First-principles data

formula  space group  case  functional  remark  volume [Å³/atom]  lab value
W2AgCuAl8  P312  -  DFT (LDA)  -  14.9  -
Mn2AlB2 MAB phase  Cmmm  under uniaxial strain of -1% in the [100] direction  PET-OMat-S (machine-learned potential)  -  9.0  unstrained Mn2AlB2 (Cmmm): volume 9.35 Å³/atom (diffraction)
L11 PtCu  R-3m  at 9 GPa  rev-vdW-DF2  -  13.4  -
B1 PbTe  -  -  DFT (LDA)  -  32.7  volume 33.60 Å³/atom (diffraction)
Ni5Al3  Cmmm  (100)-plane biaxial strain: -1%  DFT (LDA)  -  10.9  -
Fe2Bi2O7  C2/m  -  DFT-HSE06  doubtful  14.4  -
KIrS2  R-3m  -  DFT-PBEsol  -  23.5  -
Al3Tl2P3S3  Pm  -  DFT-r2SCAN  -  23.8  -
Sc4Zr2In2ON  I4/mmm  -  DFT-r2SCAN  -  17.8  -
NaRhF6  R-3  -  DFT-PBEsol  -  15.3  -
CoB  Cmcm  -  DFT (LDA)  -  7.4  CoB (Pnma): volume 7.86 Å³/atom (diffraction)
ZrIrGe  P-6m2  -  rSCAN  -  16.7  -
Nowotny–Juza LiZnP  -  -  DFT-r2SCAN  -  15.5  volume 16.08 Å³/atom (diffraction)
Al2Te3  Cc  -  DFT-PBEsol  -  31.1  -
A15 V3Sn  -  under uniaxial strain of -0.5% in the [110] direction  r2SCAN+rVV10  -  14.9  unstrained V3Sn (Pm-3n): volume 15.23 Å³/atom (diffraction)
MgZnYSi2  Pmmm  -  PET-MAD-S 1.6 (machine-learned potential)  -  18.4  -